Calculated properties

Sb<sub>2</sub>O<sub>3</sub> (antimony trioxide) (space group Pccn, #56), -0.5% isotropic strain within the (010) plane by PBEsol => computed smallest direct gap 1.909 eV [experiment: unstrained Sb2O3 (orthorhombic, Pccn): optical gap 3.3 eV]
Mg<sub>4</sub>SeTe<sub>3</sub> (space group R3m, #160) by PBEsol => computed smallest direct gap 1.878 eV
SbSBr (space group Pnma) by PBE+D2 => computed smallest direct gap 1.810 eV [experiment: band gap 2.22 eV (SbSI type)]
AlB<sub>7</sub>P<sub>8</sub> (space group Pmm2, #25) by rev-vdW-DF2 => computed smallest direct gap 0.586 eV
orthorhombic ordered In0.6Ga0.2Al0.2P (space group Imm2, orthorhombic) by AM05 => computed smallest direct gap 1.241 eV
Bi<sub>4</sub>Sb<sub>2</sub>Te<sub>9</sub> (space group C2/m, #12), under uniaxial strain of -3% in the [010] direction by B3LYP => computed smallest direct gap 0.672 eV
W<sub>2</sub>SSe<sub>3</sub> (space group C2/m, #12) by GFN1-xTB (tight binding) => computed smallest direct gap 1.675 eV
InGaSSe (space group P-3m1), +2.4% biaxial strain in the (0001) plane by PBE+D3(BJ) => computed smallest direct gap 0.233 eV
NbTaAl<sub>2</sub>Pb<sub>4</sub>O<sub>12</sub> (space group I4/mmm, #139) by PBE => computed smallest direct gap 1.239 eV
GeSiO4 (space group Cmmm) by HSE06 => computed smallest direct gap 5.125 eV
NaLi2F3 (space group I4/mmm), +2% uniaxial strain along [001], other dimensions held by HSE06@PBE => computed smallest direct gap 9.358 eV
wittichenite BiCu<sub>3</sub>S<sub>3</sub>, -2.4% isotropic strain within the (100) plane by HSE06 => computed smallest direct gap 1.314 eV [experiment: BiCu3S3 (P212121): smallest direct gap 1.18 eV (film, 80 K, optical absorption onset)]